DFT results

crystal	space group	system	functional	result	experiment
Ta3V7Ge6	P-62m	-	SevenNet-0 (machine-learned potential)	C44 43.18 GPa	-
MnNiCo6	P4/mmm	-	MEAM (force field)	C44 99.93 GPa; Voigt-Reuss-Hill Poisson ratio ν_VRH 0.316; longitudinal acoustic velocity (polycrystalline average) 5.940 km s⁻¹; polycrystalline transverse sound velocity 3.084 km s⁻¹; ΘD (elastic) 460.9 K	-
Fe2PtPd9	P4/mmm	-	PET-OMat-S (machine-learned potential)	C44 87.11 GPa	-
Ga4PAs2Sb	R3m	-	PET-OMAD-S (machine-learned potential)	C44 31.51 GPa	-
PbHgSeTe	R3m	-	SevenNet-0 (machine-learned potential)	C44 3.15 GPa	-
fluorite-type copper dialuminide	-	-	PBE	C44 61.24 GPa; Voigt-Reuss-Hill Poisson ratio ν_VRH 0.262; longitudinal acoustic velocity (polycrystalline average) 6.436 km s⁻¹; polycrystalline transverse sound velocity 3.657 km s⁻¹; ΘD (elastic) 478.3 K	CuAl2 (I4/mcm): Poisson's ratio = 0.34 (4.2 K, ultrasonic pulse-echo), Debye temperature = 402 K (single crystal, from elastic constants, pulse-echo-overlap elastic constants at 4.2 K)
Ga2PAs	P3m1	cell parameters taken from Al2PAs	PET-OMat-S (machine-learned potential)	C44 35.23 GPa; Voigt-Reuss-Hill Poisson ratio ν_VRH 0.245; longitudinal acoustic velocity (polycrystalline average) 5.190 km s⁻¹; polycrystalline transverse sound velocity 3.017 km s⁻¹; ΘD (elastic) 354.8 K	-
Fe3Si	Pm-3n	on the lattice of V3Si	PBEsol	C44 55.45 GPa; largest local magnetic moment (spin contribution) 2.389 μ_B; Voigt-Reuss-Hill Poisson ratio ν_VRH 0.215; longitudinal acoustic velocity (polycrystalline average) 5.545 km s⁻¹; polycrystalline transverse sound velocity 3.339 km s⁻¹; ΘD (elastic) 472.9 K	unstrained Fe3Si (Fm-3m): ordered moment = 1.2 μB (for Fe), Debye temperature = 501 K (from elastic constants at 0 K)